{"formula": "Ni2Cu5", "sg": "C2/m", "xc": "AM05", "remark": "doubtful: it includes the strain energy of another functional's geometry", "formation energy [eV per atom]": 0.04}
{"formula": "MgBeO2", "sg": "Cm, no. 8", "xc": "DFT-PBE", "static dielectric constant": 10.2}
{"formula": "CdInAlO4", "sg": "R3m, no. 160", "xc": "DFT-PBE", "elastic constant C33 [GPa]": 267.2, "elastic constant C44 [GPa]": 28.41, "Poisson's ratio (Hill average)": 0.374, "longitudinal speed of sound in a polycrystal [km/s]": 5.817, "transverse speed of sound in a polycrystal [km/s]": 2.611, "elastic Debye temperature [K]": 375.7}
{"formula": "SrTiO3", "sg": "Amm2", "case": "neutral O vacancy (site 1 of 2), 40-atom cell, from the pure elements", "xc": "SevenNet-l3i5 (machine-learned potential)", "formation energy [eV]": 4.93}
{"formula": "GaP (gallium monophosphide)", "case": "(11-20)-cut slab, ≈8 Å thick, P → As substitution at the outermost P sites", "xc": "HSE06@PBE", "theoretical smallest direct gap [eV]": 2.509}
{"formula": "cotunnite-type barium dihydride", "case": "(0 0 1) facet, film 15.5 angstroms in thickness", "xc": "DFT-PBE", "electron affinity [eV]": 1.02}
{"formula": "perovskite-type ScRh3B", "xc": "LAK", "density of states within about 0.4 eV of the Fermi level [states/eV per atom]": 0.521}
{"formula": "BaZrAl4Si2Ge2", "sg": "P2/m", "xc": "DFT-PBE", "density [g/cm³]": 4.147, "mean distance to the nearest neighbour [Å]": 2.601, "lattice constant a [Å]": 6.974, "lattice constant b [Å]": 4.211, "lattice constant c [Å]": 7.334, "β of the conventional cell [°]": 90.37}
{"formula": "δ-TaNi3", "case": "(1 0 0) facet, film 4.3 angstroms in thickness", "xc": "EAM (force field)", "surface energy [J/m²]": 2.08}
{"formula": "WMoN2", "sg": "P63/mmc", "xc": "DFT-PBEsol", "lattice constant a [Å]": 2.840, "lattice constant c [Å]": 11.39}
{"formula": "Zr2Ti3N5", "sg": "C2/m", "xc": "DFT-PBE", "density of states within about 0.2 eV of the Fermi level [states/eV per atom]": 0.420}
{"formula": "BaPbS2O6", "sg": "P2_1/m, no. 11", "xc": "DFT-PBEsol", "formation energy [eV per atom]": -1.81}
{"formula": "Nb2SC MAX phase", "case": "(11-20) facet, film 4.9 angstroms in thickness", "xc": "DFT-PBEsol", "work function [eV]": 3.95}
{"formula": "Ta2NbSe2Te4", "sg": "Cm, no. 8", "case": "neutral niobium-on-tellurium antisite defect (site 2 of 4), 27-atom supercell, elemental reference states", "xc": "optB88-vdW", "remark": "doubtful: it includes the strain energy of another functional's geometry", "formation energy [eV]": 2.74}
{"formula": "Hf5ZrAl2N2", "sg": "Cm, no. 8", "xc": "DFT-PBE", "remark": "doubtful: it includes the strain energy of another functional's geometry", "formation energy [eV per atom]": -0.94}
{"formula": "Ga3AsSb2", "sg": "I-4m2, no. 119", "case": "(1 0 0) facet, film 8.4 angstroms in thickness", "xc": "PBE+D3(BJ)", "remark": "doubtful: it includes the strain energy of another functional's geometry", "surface energy [J/m²]": 0.70}
{"formula": "Si4O7N", "sg": "P1, no. 1", "case": "dopants close together", "xc": "PBE+D3(BJ)", "net spin moment of the cell [μB]": 2, "largest spin moment on one atom [μB]": 0.987}
{"formula": "SiC (carborundum)", "sg": "I-4m2, no. 119", "case": "neutral carbon monovacancy, +1% biaxial (001) strain, 32-atom supercell, Si-rich conditions", "xc": "r2SCAN+D4", "remark": "doubtful: it includes the strain energy of another functional's geometry", "formation energy [eV]": 4.52}
{"formula": "Ta6C2N", "sg": "P312, no. 149", "xc": "PW91", "density of states within about 0.4 eV of the Fermi level [states/eV per atom]": 0.337}
{"formula": "Sc3AlN4", "sg": "R-3m", "case": "(11-20) surface, 6.2 Å film", "xc": "DFT-PBEsol", "electron affinity [eV]": 2.67}
{"formula": "CdCl2 (cadmium dichloride)", "sg": "P-4m2, no. 115", "case": "two-dimensional crystal, 4-layer stack", "xc": "HSE06@PBE", "theoretical smallest direct gap [eV]": 4.414, "observed": "bulk CdCl2 (R-3m): band gap = 6.4 eV (single crystal, near-normal-incidence reflectance)"}
{"formula": "AgInTe2 (silver indium ditelluride)", "sg": "R3m, no. 160", "case": "neutral tellurium monovacancy (next to 3 Ag and 1 In), 28-atom supercell", "xc": "DFT (r2SCAN)", "density of states within about 0.4 eV of the Fermi level [states/eV per atom]": 0.089}
{"formula": "GaAlNAs", "sg": "P3m1, no. 156", "case": "neutral arsenic monovacancy (next to 3 Al and 1 Ga), 32-atom supercell", "xc": "DFT (LDA)", "density of states within about 0.4 eV of the Fermi level [states/eV per atom]": 0.146}
{"formula": "In3GaSc2N6", "sg": "Cm", "xc": "DFT (r2SCAN)", "electron effective mass [electron masses]": 0.29}
{"formula": "GaAlO3", "sg": "Cc, no. 9", "xc": "HSE06@PBE", "theoretical widest gap near the Fermi level [eV]": 5.230, "theoretical gap between filled and empty levels [eV]": 5.230, "observed": "GaAlO3 (alloy, R-3c): band gap = 6.45 eV (film, XPS energy-loss onset)"}
{"formula": "Sn2Ge5Si5", "sg": "Pm", "xc": "DFT-PBEsol", "lattice constant a [Å]": 7.015, "lattice constant b [Å]": 4.052, "lattice constant c [Å]": 9.912}
{"formula": "CrTaO4 (chromium(III) tantalate)", "sg": "Cmmm, no. 65", "xc": "PET-OMat-S (machine-learned potential)", "shear modulus (Hill average) [GPa]": 89.96, "Young's modulus (Hill average) [GPa]": 235.4, "observed": "CrTaO4 (alloy, P42/mnm): shear modulus = 107 GPa, Young's modulus = 268 GPa"}
{"formula": "alpha-divanadium pentoxide", "sg": "Pmmn, no. 59", "xc": "PET-MAD-S 1.6 (machine-learned potential)", "volume [Å³ per atom]": 12.9, "observed": "volume = 12.80 Å³/atom (292 K, diffraction)"}
{"formula": "LuNi4P2", "sg": "P4_2/mnm, no. 136", "xc": "DFT-PBE", "remark": "doubtful: it includes the strain energy of another functional's geometry", "formation energy [eV per atom]": -0.81}
{"formula": "InGaScAlO6", "sg": "Cm, no. 8", "xc": "DFT-PBEsol", "remark": "doubtful: it includes the strain energy of another functional's geometry", "formation energy [eV per atom]": -2.43}
{"formula": "LiBSe2", "sg": "P3m1, no. 156", "case": "(11-20) facet, film 8.8 angstroms in thickness", "xc": "PET-MAD-S 1.6 (machine-learned potential)", "surface energy [J/m²]": -0.36}
{"formula": "ilmenite-type zinc tin trioxide", "case": "(0001) facet, film 14.3 angstroms in thickness", "xc": "DFT-PBE", "ionization energy [eV]": 6.86}